Calculated properties

compound & symmetry & case & expt. & functional & remark & result \\
\hline
ordered Cd$_{0.8}$Hg$_{0.2}$S$_{0.8}$Se$_{0.2}$ & R3m & - & - & r2SCAN+D3(BJ) & - & effective mass of electrons 0.11 mₑ \\
Ti2Te5Se & Pm & - & - & rev-vdW-DF2 & - & mean density of states in a window of roughly ±0.4 eV centred on E$_F$ 0.376 states/eV per atom; E$_{mix}$ (ref. TiSe$_3$ and TiTe$_3$, both P21/m) -3.085 meV per atom \\
CoNi$_2$ & P$\bar{3}$m1 & (0001) surface plane, d$_{slab}$ = 12.0 Å & - & PBEsol+SOC & - & surface energy 2.20 J/m2 \\
Y2TiNbGe2 & P-4m2 & neutral Y vacancy, 24-atom cell, from the pure elements & - & PET-OMAD-S (machine-learned potential) & - & E$_f$ 3.26 eV \\
Co$_8$Pt & I4/mmm & - & - & PBEsol & - & volume 11.0 Å³ per atom \\
Lu$_2$Pt & Pnma & (010) surface plane, d$_{slab}$ = 9.2 Å & - & PBEsol & - & mean density of states in a window of roughly ±0.2 eV centred on E$_F$ 0.932 states/eV per atom \\
Ga3AlAs2Sb2 & P1 & Sn substituting for Ga (site 2 of 3), 1 in 12 & - & TM & doubtful: it includes the strain energy of another functional's geometry & substitution energy E$_{sub}$ 0.98 eV \\
tribarium tungstate (Ba$_3$WO$_6$) & C2/m & (010) surface plane, d$_{slab}$ = 9.1 Å & - & PBEsol & - & surface energy 0.85 J/m2 \\
Hf$_3$Ti$_2$Pt$_3$ & P6$_3$/mcm & - & - & r2SCAN & - & length of lattice vector a 8.042 Å; cell length c 5.113 Å \\
niobium diarsenide (NbAs$_2$) & C2/m & - & a = 9.402, b = 3.395, c = 7.821 Å (powder X-ray diffraction, on the paper's own axes) & r2SCAN & - & length of lattice vector a 9.373 Å; b 3.420 Å; cell length c 7.846 Å \\
La$_2$PdAl$_2$ & C2/m & - & - & OFR2 & - & mean density of states in a window of roughly ±0.2 eV centred on E$_F$ 0.807 states/eV per atom \\
Zr$_3$Ir & I$\bar{4}$2m & - & - & r2SCAN & - & ΔE$_f$ -0.58 eV per atom \\